Computed values

PBE gives a freestanding sheet of ReMoS₃Se (biaxially strained in plane by -1%) a near-Fermi-level density of states (DOS, window half-width ≈ 0.2 eV) of 0.513 states/eV per atom, an energy relative to the unstrained structure of 1.956 meV/atom and a mean normal membrane stress (tension positive) of -1.082 N/m.
GFN1-xTB (tight binding) predicts that Sn2Si5C2Ge5 (R3m) has a near-Fermi-level density of states (DOS, window half-width ≈ 0.4 eV) of 0.149 states/eV per atom.
HSE06@PBE predicts that strontium aluminum zirconium oxide (SrAl₂ZrO₆) (R32) has a calculated Eg^dir of 5.550 eV.
r²SCAN predicts that bismuth silicide (BiSi₃) (Im-3m) (biaxial ε∥ = -1%, (001) plane) has a near-Fermi-level density of states (DOS, window half-width ≈ 0.2 eV) of 0.518 states/eV per atom, an energy relative to the unstrained structure of 2.395 meV/atom and a half-trace of the in-plane stress tensor (compression negative) of -2.071 GPa.
PBE predicts that ordered Si₀.₅Ge₀.₅O₂ (P-42₁m) has a calculated Eg^dir of 2.631 eV.
PET-OMat-S (machine-learned potential) predicts that MAB phase AlMo₂B₂ (Cmmm) has an incompressibility of 249 GPa.
PBE gives hafnium phosphide (Hf₂P) (P-62m) (under biaxial strain of +3% in the (0001) plane, other dimensions fixed) a near-Fermi-level density of states (DOS, window half-width ≈ 0.2 eV) of 0.863 states/eV per atom.
PBEsol predicts that wurtzite magnesium telluride has a volume of 33 Å³/atom. Experiment gives it a volume of 33.00 Å³/atom (diffraction).